Q: What does PET-OMat-S (machine-learned potential) give for monoclinic Ba2SbVO6 (Pm) (remark: doubtful: it relaxed to a cell whose proportions differ from the given one's by over 8%)?
A: The bulk modulus is 64 GPa.

Q: What does PBE+D3 give for a sheet of Bi2Sb2Se3STe2 (Pm) (2 layers)?
A: The electron effective mass is 0.11 m_e.

Task: estimate the GGA-PBEsol result for the zinc-blende tin carbide (110) surface (H-passivated thin film, t = 5.3 Å).
Answer: ionization potential 4.68 eV

Q: What does RPBE give for a tungsten dopant on a niobium site in monoclinic yttrium niobate (P2/c) (1 of 4 replaced)?
A: The net spin moment of the cell is 1 μB and the largest spin moment on one atom is 0.629 μB.

Task: estimate the GGA-PBE result for the hexagonal Ta2CSe (11-20) surface (P-6m2) (4.8 Å thin film).
Answer: work function 3.97 eV

Q: What does MACE-MPA-0 (machine-learned potential) give for rhombohedral La2IrAgSb2 (R3m)?
A: The shear modulus (Hill average) is 23.81 GPa, the Young's modulus (Hill average) is 63.74 GPa, the elastic constant C11 is 119.1 GPa, the elastic constant C12 is 50.69 GPa, the elastic constant C13 is 52.99 GPa and the elastic constant C33 is 66.94 GPa.

Task: estimate the rev-vdW-DF2 result for monoclinic SnPtSe4 (C2/m).
Answer: mean spacing of the layers 5.525 Å

Q: What does PBE+D3(BJ) give for ZnCd3Cl6Br2 (P3m1)?
A: The mean electronic relative permittivity is 3.710.

Q: What does DFT-LDA give for Hf2ZrTiCl16 (P1) (remark: doubtful: it includes the strain energy of another functional's geometry)?
A: The energy of mixing from HfZrCl8 and HfTiCl8 in the P-1 structure is 0.573 meV/atom.

Task: estimate the r²SCAN result for orthorhombic PbZrS3 (Pnma).
Answer: calculated band gap 1.26 eV

Experimentally, Te (P3221) has a band gap of 0.33 eV.
Task: estimate the GGA-PBE result for trigonal tellurium.
Answer: calculated band gap 0.17 eV

Task: estimate the r²SCAN result for a film with its surfaces parallel to the (110) planes of cadmium telluride (approximately 12 Å thick, with S on the outermost Te sites).
Answer: electron affinity 4.46 eV

Q: What does GGA-PBEsol give for a gold dopant on a copper site in cubic perovskite potassium copper fluoride (Au doping level: 25%)?
A: The density of states within about 0.4 eV of the Fermi level is 0.297 states/eV per atom.

Task: estimate the DFT-LDA result for a film with its surfaces parallel to the (11-20) planes of HgIn (approximately 7 Å thick, with Ag on the outermost Hg sites) (remark: doubtful).
Answer: density of states within about 0.2 eV of the Fermi level 0.363 states/eV per atom

Q: What does r²SCAN give for a germanium dopant on a phosphorus site in monoclinic BaPS3 (P21/c) (Ge doping level: 25%)?
A: The largest spin moment on one atom is 0.100 μB.

Q: What does r²SCAN give for the tetragonal indium monotelluride (101) surface (I4/mcm) (8.1 Å thin film) (remark: doubtful: it includes the strain energy of another functional's geometry)?
A: The surface energy is 0.39 J/m2.

Q: What does HSE give for an atomically thin sheet of orthorhombic GeSnSTe (Amm2) (1 ML) (remark: doubtful)?
A: The ionization potential is 4.51 eV.

Q: What does PET-OMat-S+D3(BJ) (machine-learned potential) give for monoclinic HfSn2S4Se2 (Cm)?
A: The volume is 23.2 Å³/atom.

Q: What does GGA-PBE give for a neutral arsenic-on-gallium antisite in trigonal In2GaSbAs2 (P3m1) (supercell size: 24 atoms, reference: pure elements) (remark: doubtful)?
A: The formation energy is 1.28 eV.

Q: What does HSE06@PBE give for a sheet of Bi4SSe5 (C2/m) (1 layer)?
A: The calculated band gap is 1.41 eV.

Q: What does GGA-PBE give for tetragonal PtNiCu6 (P4/mmm)?
A: The lattice constant a is 3.672 Å and the lattice constant c is 7.262 Å.

In the lab, HfNCl (R-3m) shows a smallest direct gap of 4.0 eV (powder, optical spectroscopy).
Task: estimate the PBE0@PBE result for HfNCl (Pmmn).
Answer: calculated smallest direct gap 4.014 eV

Task: estimate the DFT-LDA result for monoclinic Sc3AlInN5 (Cm).
Answer: hole mass (harmonic mean over directions) 0.592 m_e

Task: estimate the r²SCAN+D3(BJ) result for an atomically thin sheet of trigonal ordered AlSe0.5S0.5 (P3m1) (1 ML).
Answer: ionization potential 6.31 eV

Task: estimate the GGA-PBE result for the (001) facet of clausthalite (lead selenide) (6.2 Å thin film) (remark: doubtful: it includes the strain energy of another functional's geometry).
Answer: surface energy 0.12 J/m2

Q: What does GGA-PBEsol give for a neutral cadmium vacancy (site 2 of 2) in trigonal Cd2Zn2S3Se (P3m1) (calculated in a cell of 32 atoms)?
A: The mean outward shift of the defect site's first shell of neighbours is -0.158 Å and the largest shift of a host atom is 0.186 Å.

Task: estimate the DFT-LDA result for an antimony dopant on a tellurium site (site 4 of 5) in monoclinic ordered WSe0.75Te1.25 (Pm) (Sb doping level: 20%).
Answer: density of states within about 0.4 eV of the Fermi level 0.391 states/eV per atom

Q: What does TPSS give for a neutral copper vacancy (site 1 of 2) in tetragonal Cu2ZnPbS4 (I-4) (calculated in a cell of 32 atoms)?
A: The density of states within about 0.4 eV of the Fermi level is 0.315 states/eV per atom.

Q: What does GGA-PBEsol give for a neutral germanium vacancy in orthorhombic ordered Sn0.5Ge0.5O2 (Cmmm) (supercell size: 24 atoms, reference: pure elements)?
A: The formation energy is 11.65 eV.

Task: estimate the r²SCAN result for a neutral O vacancy (site 1 of 3) in B-Ta2O5 (C2/c) (28-atom cell, Ta-rich).
Answer: formation energy 2.44 eV

Q: What does DFT-LDA give for the hexagonal rubidium graphite (10-10) surface (P6/mmm) (8.6 Å thin film)?
A: The density of states within about 0.2 eV of the Fermi level is 0.554 states/eV per atom.

Q: What does GGA-PBE give for monoclinic HfTiGe2Si2 (C2)?
A: The formation energy is -0.44 eV/atom.